According to HSE06, Fe3Pt4Al [Pmmm] has a calculated band gap Eg of 0.0 eV.
According to SevenNet-0+D3(BJ) (machine-learned potential), C9H9ClN2O2 [#2] has a volume per atom of 10 Å³ per atom. Experimentally, C9H9ClN2O2 (P-1) has a volume of 10.20 Å³/atom (298 K, diffraction).
According to HISS, C3H5N3O8 [#36] has a calculated band gap Eg of 6.5 eV.
At the HSE06 level, MoSn2S4Se2 [#12] (biaxially strained by +2% in the (001) plane) shows a maximum site-projected spin moment of 1.758 μB.
At the LDA level, WRu4 [#87] shows a volume per atom of 14 Å³ per atom.
At the HSE06 level, TaNiGa [#216] shows a calculated band gap Eg of 0.5 eV.
According to PBEsol, Pb2YNbO6 [C2/m] (+2.4% biaxial strain in the (001) plane) has a ΔE vs. the undeformed cell of 9.289 meV atom⁻¹ and a half-trace of the in-plane stress tensor (compression negative) of 4.386 GPa.
According to PBEsol, MnCuPt6 [#139] has a calculated band gap Eg of 0.0 eV.
According to PBEsol, Sn7C [#25] has a near-Fermi-level density of states (DOS, window half-width ≈ 0.2 eV) of 0.221 states/eV per atom.
At the MACE-MPA-0 (machine-learned potential) level, layered perovskite Sr2MoO4 [#139] ([110]–[001] shear strain: +1.2%) shows a ΔE vs. the undeformed cell of 0.306 meV atom⁻¹ and a σ_shear of 0.554 GPa.
At the r2SCAN level, TaAsSe [#129] shows a volume per atom of 19 Å³ per atom.
According to r²SCAN+rVV10, ordered W3Se0.5S1.5 [#38] has a lattice parameter along the a axis of 4.160 Å, a lattice constant b of 4.159 Å, a lattice parameter c of 19.60 Å, a D_calc of 12.52 g/cm³ and a mean nearest-neighbour (NN) spacing of 2.536 Å.